WSe₃ in No. 221, +1.6% (001) biaxial strain by r2SCAN (remark: doubtful: the k-mesh, or the interpolation on it, may be too coarse; without LO-TO splitting) => top optical phonon 231 cm⁻¹
OsGaTl in No. 107 by PET-OMat-S (machine-learned potential) (remark: without LO-TO splitting) => top optical phonon 206 cm⁻¹
ZrIn6 in Fm-3m by PBEsol (remark: without LO-TO splitting) => top optical phonon 179 cm⁻¹
W₂P₃ in No. 194 by r2SCAN+D3(BJ) (remark: without LO-TO splitting) => top optical phonon 401 cm⁻¹
zincblende InP, -2% (110) biaxial strain by Vashishta (force field) (remark: without LO-TO splitting) => top optical phonon 340 cm⁻¹ [lab value: unstrained InP (zinc blende, F-43m): highest zone-centre phonon = 305 cm⁻¹ (single crystal, 300 K, Raman scattering)]
B2 FeSi, +2% (001) biaxial strain by HISS (remark: without LO-TO splitting) => top optical phonon 315 cm⁻¹ [lab value: unstrained FeSi (cubic B20, P213): highest zone-centre phonon = 436 cm⁻¹ (Raman scattering)]
LaCo₂Ga₂B in No. 123, +1.12% shear deformation between [100] and [001] by PBEsol (remark: without LO-TO splitting) => top optical phonon 560 cm⁻¹
InGaSe₂Te in No. 8 by r2SCAN+D3(BJ) (remark: without LO-TO splitting) => top optical phonon 300 cm⁻¹